| crystal | symmetry | system | functional | volume [Å³ per atom] | measured |
|---|---|---|---|---|---|
| ordered Na0.5Li0.5BeSb | P-3m1, No. 164 | - | DFT-PBEsol | 19 | - |
| Rh2B3 | P63/mmc, No. 194 | - | DFT-HSE06 | 10 | - |
| YAgSe2 | P212121, No. 19 | - | PET-OMat-S (machine-learned potential) | 25 | - |
| ordered In0.2Ga0.2Al0.6P | R3m, No. 160 | - | DFT-r2SCAN | 21 | - |
| lanthanum indate (LaInO3) | P63/mmc, No. 194 | under uniaxial strain of -3% in the [11-20] direction | DFT-r2SCAN | 16 | unstrained LaInO3 (Pnma): volume = 13.97 Å³/atom (295 K, diffraction) |
| MoPd3 | P63/mmc, No. 194 | - | rMS-RPBEl | 15 | - |
| LuAgSeTe | R-3m, No. 166 | - | rMS-RPBEl | 26 | - |
| TaNbWC2 | P2/m, No. 10 | - | DFT-PBEsol | 12 | - |